PBE+D3(BJ) gives a 2D slab of 4H-tin disulfide (space group P63mc, no. 186) (5-layer-thick film) a theoretical band-gap energy of 1.22 eV. Experiment gives bulk SnS2 (4-layer polytype, P63mc) a band gap of 2.22 eV (optical absorption).
PBE+D3(BJ) predicts that a sheet of In2O2ClBr (space group Pmm2) (1 layer) (remark: doubtful) has an ionization energy of 7.41 eV.
rev-vdW-DF2 gives a neutral selenium vacancy (V_Se) (site 1 of 4) in MoSeTe (space group P3m1, no. 156) (36 atoms per supercell) a mean outward displacement of first-shell atoms from the defect site of 0.213 Å and a maximum atomic displacement in the host lattice of 0.324 Å.
r2SCAN predicts that a neutral tellurium vacancy (V_Te) in ordered MgSe0.75Te0.25 (space group P3m1, no. 156) (32 atoms per supercell) has a theoretical width of the largest electronic gap close to EF of 1.715 eV and a theoretical energy gap between occupied and unoccupied states of 1.715 eV.
PW91 predicts that MnP-type platinum silicide has a density of states N(E) averaged over approximately EF ± 0.2 eV of 0.224 states/eV per atom.
optB88-vdW gives a neutral Li interstitial in NbSi3C4 (space group P3m1) (32-atom cell, from the pure elements) (remark: doubtful: it includes the strain energy of another functional's geometry) a ΔEf of 0.93 eV.
PBE predicts that a sheet of Sn2S2TeSe (remark: doubtful: it includes the strain energy of another functional's geometry) has an E_mix (reference: SnSSe and SnSTe sheets of the same type) of 2.980 meV/atom.
r²SCAN0 gives Br substituting for Se in Ga4SeS3 (space group P3m1) (under -2.4% of biaxial strain in the (0001) plane, 1 in 4) a theoretical width of the largest electronic gap close to EF of 1.498 eV and a theoretical energy gap between occupied and unoccupied states of 0.000 eV.
revTPSS gives SnSi2GeO8 (space group Pm, no. 6) a CBM effective mass of 0.30 m_e.
PW91 predicts that a bismuth-for-tin substitution (Bi_Sn) (site 2 of 5) in PbSn5O6 (space group P4mm, no. 99) (10% Bi doping) has a theoretical energy gap between occupied and unoccupied states of 0.000 eV.
PBEsol gives the (10-10) surface of Cr2C (space group P-3m1) (12.1 Å film) (remark: doubtful) a work function φ of 3.68 eV.
LDA predicts that Fe2CoNiB4 (space group Pm) has a ΔEf of -0.49 eV/atom.
r²SCAN+D3(BJ) gives a 2D slab of ordered MoS1.5Se0.5 (space group Pm, no. 6) (1 ML) an energy of cleavage of 0.44 J/m².
PBE gives a 2D slab of ordered WSe1.75S0.25 a theoretical width of the largest electronic gap close to EF of 1.564 eV and a theoretical energy gap between occupied and unoccupied states of 1.564 eV.
HSE06@PBE gives Cd3SeTe2 (space group P3m1) a theoretical Eg^dir of 0.887 eV.
PBEsol predicts that ordered AlP0.5As0.5 (11-20) (space group R3m, no. 160) (thickness t = 17.7 Å) has an ionization energy of 5.47 eV.